compound, space group, functional, ⟨ωp⟩ (r2SCAN) [eV], experiment
trigonal Pb5BiTe6, No. 164, "r2SCAN, from the Fermi surface", 2.43, -
GaS2, R3m, "r2SCAN, from the Fermi surface", 2.59, -
hexagonal BiTaS2, No. 194, "r2SCAN, from the Fermi surface", 5.43, -
mitrofanovite Pt3Te4, No. 166, "r2SCAN, from the Fermi surface", 4.75, -
orthorhombic Li2BaIr, No. 63, "r2SCAN, from the Fermi surface", 3.49, -
hexagonal HgTaS2, No. 194, "r2SCAN, from the Fermi surface", 3.12, -
rhombohedral Pt3Se4, No. 166, "r2SCAN, from the Fermi surface", 4.00, -
rhombohedral Sn2GeAs2, No. 166, "r2SCAN, from the Fermi surface", 5.20, -
rhombohedral PbGe2As2, No. 166, "r2SCAN, from the Fermi surface", 5.54, -
Sn3As2, R-3m, "r2SCAN, from the Fermi surface", 5.17, -
trigonal TiCl2, No. 164, "r2SCAN, from the Fermi surface", 3.56, -
rhombohedral Ge2SbTe4, No. 166, "r2SCAN, from the Fermi surface", 3.57, -
1T-TiSe2, No. 164, "r2SCAN, from the Fermi surface", 1.95, "plasma energy 0.992 eV (single crystal, in the basal plane, 300 K, Drude-Lorentz fit to infrared reflectance)"
rhombohedral In2Sn2Te3, No. 166, "r2SCAN, from the Fermi surface", 1.17, -
orthorhombic Ba3Ir, No. 63, "r2SCAN, from the Fermi surface", 2.61, -
trigonal As2Te, No. 164, "r2SCAN, from the Fermi surface", 10.71, -
rhombohedral In2Sn2Sb3, No. 166, "r2SCAN, from the Fermi surface", 5.87, -
1T-TiTe2, P-3m1, "r2SCAN, from the Fermi surface", 2.98, -